DFT results

Q: What does DFT-LDA give for a neutral P-on-As antisite (PAs) (next to 4 In) in In5AlP4As2 (P3m1) (36 atoms per supercell)?
A: The theoretical widest gap near the Fermi level is 0.335 eV and the theoretical gap between filled and empty levels is 0.335 eV.

Q: What does WC give for a substitutional Sb impurity at the Cd site (SbCd) (site 2 of 2) in CdAlGaS4 (P2) (1/4 substitution)?
A: The theoretical widest gap near the Fermi level is 0.689 eV and the theoretical gap between filled and empty levels is 0.000 eV.

Experimentally, undoped WMoS4 (alloy, P63/mmc) has a band gap of 1.4 eV (photoluminescence at ambient conditions).
Q: What does DFT-LDA give for a neutral S vacancy (next to 3 W) in WMoS4 (P-6m2) (24-atom cell)?
A: The theoretical widest gap near the Fermi level is 0.382 eV and the theoretical gap between filled and empty levels is 0.382 eV.

Experimentally, undoped CsBr (Pm-3m) has a band gap of 7.3 eV.
Task: estimate the DFT (PBE) result for a neutral missing Cs atom (VCs) in CsBr (cesium bromide) (I4/mmm) (32-atom simulation cell, -1.5% equibiaxial strain parallel to (001)).
Answer: theoretical widest gap near the Fermi level 4.383 eV and theoretical gap between filled and empty levels 0.000 eV